First-principles data

A15 Nb3Pb (space group Pm-3n), on the r2SCAN structure | RPA | E$_{form}$ 0.0 eV/atom; vs experiment: formation enthalpy = -41.6 kJ/mol (high-temperature direct synthesis calorimetry)
CaC2-type LuC$_{2}$ (space group I4/mmm) | vdW-DF-cx | E$_{form}$ -0.3 eV/atom; vs experiment: formation enthalpy = -117 kJ/mol (298 K)
LiGdF$_{4}$ (space group I4$_{1}$/a) | PBE0 | Gd spin moment 6.88 μ_B
tetragonal Mn2Sb (space group P4/nmm) | PBE+U | net magnetization 0.2 μB/atom; vs experiment: saturation moment per atom = 0.553 μB (polycrystal, SQUID magnetometry)
layered LiCoO2 (space group R-3m) | PBE+U | E$_{form}$ -1.7 eV/atom; vs experiment: formation enthalpy = -679.6 kJ/mol (powder, 300 K)
marcasite-type OsSb$_{2}$ | DFT-PBEsol | mean atomic volume 21 Å^3/atom; vs experiment: volume = 21.26 Å³/atom (diffraction)
NaV$_{2}$O$_{4}$ (space group C2/c) | B3LYP | unit cell dimension a 11.926 angstrom | b 5.847 angstrom | c lattice constant 5.124 angstrom | unit-cell angle β 108.39 degrees
chalcopyrite ZnSiP2 (space group I-42d) | PBE0 | calculated band gap 2.7 eV; vs experiment: band gap = 2.07 eV (chalcopyrite, 298 K, pseudodirect, possibly indirect)
AlB2-type HoB$_{2}$ | HSE06+D3 | unit cell dimension a 3.237 angstrom | c lattice constant 3.776 angstrom; vs experiment: a = 3.273 Å (AlB2 type)
HgIn$_{2}$S$_{4}$ thiospinel | revTPSS | unit cell dimension a 10.965 angstrom; vs experiment: a = 10.812 Å (spinel)
Rb4Ge(P2Se6)2 (space group Pca21) | vdW-DF3-opt2 | E$_{form}$ -0.5 eV/atom
cubic Ag$_{2}$MoO$_{4}$ | PBE0 (remark: of the electrons alone, at long wavelengths) | refr. index 2.02 | birefringence Δn 0.000
EuVO$_{4}$ (space group I4$_{1}$/amd) | vdW-DF-cx | unit cell dimension a 7.254 angstrom | c lattice constant 6.361 angstrom; vs experiment: a = 7.237, c = 6.367 Å (zircon)
thenardite-type Cd$_{2}$SiO$_{4}$ | revPBE | unit cell dimension a 6.182 angstrom | b 10.144 angstrom | c lattice constant 11.979 angstrom; vs experiment: a = 6.011 Å (single crystal, single-crystal X-ray diffraction, on the paper's own axes)
rocksalt TaC (space group Fm$\bar{3}$m) | r2SCAN+D3 | bulk modulus K 348 GPa; vs experiment: bulk modulus = 330 GPa (298 K, isothermal)
Cs$_{3}$As (space group P6$_{3}$cm) | vdW-DF-cx | E$_{form}$ -0.4 eV/atom
Ba$_{2}$B$_{6}$O$_{9}$(OH)$_{4}$ (space group P2$_{1}$), structure from r2SCAN relaxation | an optimally tuned hybrid with spin-orbit coupling | calculated lowest direct bandgap 9.13 eV
TiBr2 (space group P-3m1) | DFT-PBE | Ti spin moment 1.35 μ_B
NaInO$_{2}$ (space group R$\bar{3}$m) | DFT (LDA) | unit cell dimension a 3.207 angstrom | c lattice constant 16.032 angstrom; vs experiment: a = 3.235, c = 16.35 Å (CsCl2I type)
K6Yb3P5S20 (space group C2/c) | PBE+D3 | mean atomic volume 27 Å^3/atom
Co2VGa (space group Fm-3m) | r2SCAN0 | unit cell dimension a 5.852 angstrom; vs experiment: a = 5.782 Å (diffraction)
A15 V$_{3}$Sn | rVV10 | mean atomic volume 15 Å^3/atom; vs experiment: volume = 15.44 Å³/atom (diffraction)
SmScO$_{3}$ (space group Pnma) | r2SCANh | bulk modulus K 181 GPa
LaRhO3 (space group Pnma) | DFT-r2SCAN | unit cell dimension a 5.749 angstrom | b 7.902 angstrom | c lattice constant 5.517 angstrom; vs experiment: a = 5.7, b = 7.897, c = 5.524 Å (294 K, diffraction, on the paper's own axes)
full-Heusler Co$_{2}$FeSi | DFT-r2SCAN | binding energy per atom relative to free atoms 5.11 eV/atom
chalcopyrite ZnSiAs$_{2}$ (space group I$\bar{4}$2d) | r2SCANh | E$_{form}$ -0.3 eV/atom; vs experiment: formation enthalpy = -92.9 kJ/mol
inverse spinel CoGa$_{2}$O$_{4}$ (space group Imma) | vdW-DF3-opt2 | Co spin moment 2.44 μ_B
GdFe3(BO3)4 (space group R32) | B3LYP | bulk modulus K 172 GPa
LiZnPO$_{4}$ (space group Cc) | B3LYP | calculated lowest direct bandgap 6.45 eV
Cr5B3 (space group I4/mcm) | optB86b-vdW | Cr spin moment 0.00 μ_B
OsO$_{4}$ (space group C2/c) | r2SCAN+D4 | E$_{form}$ -1.0 eV/atom; vs experiment: formation enthalpy = -94 kcal/mol (298 K)
2H-SnS2 (space group P-3m1) | AM05 (remark: it relaxed far from the starting structure; from a calculation that gave no moduli) | elastic tensor component C$_{11}$ 73.1 GPa | elastic tensor component C$_{12}$ 18.1 GPa | elastic tensor component C$_{13}$ 0.6 GPa | elastic tensor component C$_{33}$ 0.3 GPa | elastic tensor component C$_{44}$ 0.2 GPa | elastic tensor component C$_{66}$ 27.5 GPa; vs experiment: C33 = 39 GPa (2H (also labelled 1T), trigonal berndtite, single crystal, 295 K, rho*v_L^2 from time-domain Brillouin scattering velocity)